Compound  Symmetry  Case  Functional  Remark  Result  lab value
PbSb2O6  P-31m  +2.4% biaxial strain in the (10-10) plane  DFT (PBEsol)  -  harmonic average of the effective mass of holes over crystal directions 0.684 m0; E_strained − E_unstrained 8.053 meV/atom; average in-plane stress (tensile positive) 3.584 GPa  -
Hf3SnS8  I-42m  -  DFT (PBEsol)  -  average volume per atom 20.0 A^3/atom  -
BaPbSn₂O₆  P4/nbm, #125  -  SevenNet-0 (machine-learned potential)  -  maximum phonon frequency at Γ (simulation cell) 710.7 cm⁻¹; ΔE relative to the I4̄2m configuration 8.325 meV/atom  -
cubic CsPbBr₃  -  biaxially strained by +0.75% in the (001) plane  PET-MAD-S 1.6 (machine-learned potential)  -  average volume per atom 42.4 A^3/atom  unstrained CsPbBr3 (Pm-3m): volume = 40.45 Å³/atom (diffraction)
VRuGe  Ima2, #46  -  DFT (PBE)  -  magnetic moment 0.20 Bohr magnetons per atom  -
ordered MoS₁.₅Se₀.₅  P3m1, #156  -  DFT (r2SCAN)  -  calculated E_gap 0.80 eV  MoS1.5Se0.5 (alloy, P63/mmc): optical gap = 1.79 eV (1 layer, photoluminescence)
SnSSe  P2/m, #10  -  SCAN  doubtful: it includes the strain energy of another functional's geometry  ΔE_f -0.38 eV per atom  -
CoNiGeSi  Pmn21  -  SevenNet-0 (machine-learned potential)  -  ΔE_f -0.42 eV per atom  -
CaCNi₃  Pm3̄m, #221  -  DFT (PBE)  -  density of electronic states g(E) within roughly 0.2 eV on either side of the Fermi level 0.978 states/eV per atom; spin polarization near E_F -17.03 %; largest on-site spin moment 0.115 μB; G_VRH 27.39 GPa; aggregate Young's modulus Y (VRH) 77.30 GPa; elastic constant C11 226.5 GPa  -
ZnO  -  free-standing 2D crystal  rVV10  -  electron affinity χ 3.87 eV  -
anatase-type ZrO₂  I4₁/amd, #141  -  DFT-LDA  without LO-TO splitting  maximum zone-center phonon frequency (no LO-TO splitting) 641 cm⁻¹  ZrO2 (monoclinic, P21/c): highest zone-centre phonon = 753 cm⁻¹ (powder, Raman spectroscopy)
ordered Ga₀.₂₅Al₀.₇₅  C2/m, #12  biaxially strained by -3% in the (001) plane  PET-OMAD-S (machine-learned potential)  -  average volume per atom 16.0 A^3/atom  -
ordered Na₁.₅Li₀.₅ZnS₂  Imm2, #44  at p = 5 GPa  GLLB-SC  -  harmonic average of the effective mass of holes over crystal directions 0.695 m0  -
ScGaO₃  P6₃/mmc, #194  biaxially strained by +1.2% in the (112̄0) plane  PET-OMat-S (machine-learned potential)  -  E_strained − E_unstrained 2.789 meV/atom; average in-plane stress (tensile positive) 3.301 GPa  -
SrNiO2  Cmcm  no spin  DFT (PBEsol)  -  total energy minus that of the run with ferromagnetic starting moments 14.49 meV per Ni atom  -
Si₂CGe  I4̄2d, #122  -  DFT (r2SCAN)  -  average volume per atom 14.9 A^3/atom  -
ScTaO4  I41/a  +1.12% shear strain between [110] and [001]  DFT (PBE)  -  calculated E_gap 3.75 eV  -
B2 YRh  Pm3̄m, #221  -  DFT (r2SCAN)  doubtful  density of electronic states g(E) within roughly 0.2 eV on either side of the Fermi level 0.333 states/eV per atom; Fermi velocity averaged over the Fermi surface 3.895 10⁵ m/s  -
Ru₂Nb₂CN₃  I4/mmm, #139  at p = 10 GPa  PET-OMat-S (machine-learned potential)  -  average volume per atom 10.2 A^3/atom  -
Pb2CdSSe2  Immm  -  DFT (PBEsol)  -  ΔE_f -0.51 eV per atom  -
Bi₂O₂Se  I4/mmm, #139  biaxially strained by +1.6% in the (001) plane  DFT (PBEsol)  -  calculated min. direct gap 1.218 eV  -
TiTaO4  Cmmm  at 5 GPa  DFT (PBEsol)  -  magnetic moment 0.07 Bohr magnetons per atom  -
LiCaAlF₆  P3̄1c, #163  -  DFT (PBE)  -  lowest ω_opt(Γ) (< 0 if imaginary) 97.87 cm⁻¹; average high-frequency dielectric constant 2.034; isotropically averaged refractive index n(λ → ∞) 1.426; birefringence (n_e − n_o) 0.001  refractive index = 1.39 (trigonal, single crystal, average index)
MgSnSi₂O₇  C2, #5  -  DFT (PBEsol)  doubtful: it includes the strain energy of another functional's geometry  ΔE_f -2.56 eV per atom  -
LiCuO₂  C2/m, #12  at p = 10 GPa  optB88-vdW  -  lowest ω_opt(Γ) (< 0 if imaginary) 207.1 cm⁻¹  -
BaSe3  P-421m  +3% uniaxial strain along [100]  PET-OMat-S (machine-learned potential)  -  average volume per atom 30.0 A^3/atom  unstrained BaSe3 (P-421m): volume = 28.15 Å³/atom (diffraction)
K₂RhF₆  P3̄m1, #164  -  DFT (r2SCAN)  -  largest on-site spin moment 0.588 μB  -
La₂CoTi₃O₁₀  I4̄m2, #119  -  PBE+U  -  largest on-site spin moment 2.750 μB  -
Mg3MnO4  Pm-3m  +1% biaxial strain in the (001) plane  DFT (PBEsol)  -  density ρ 4.065 g/cm^3; average nearest-neighbor distance 2.114 angstrom; shortest bond length from Mg to its first coordination sphere 2.114 angstrom; longest Mg bond length in the first coordination shell 2.152 angstrom; ε_⊥ (normal to the (001) plane) -0.790 %  -
InScO₃  R3̄, #148  -  DFT (r2SCAN)  -  average volume per atom 12.3 A^3/atom  -
Rh₃Co₂Al₅  C2/m, #12  -  rSCAN  -  density of electronic states g(E) within roughly 0.2 eV on either side of the Fermi level 0.329 states/eV per atom  -
cubic SrZrO3  Pm-3m  -  vdW-DF-C09  -  average volume per atom 14.2 A^3/atom  SrZrO3 (Pnma): volume = 13.79 Å³/atom (diffraction)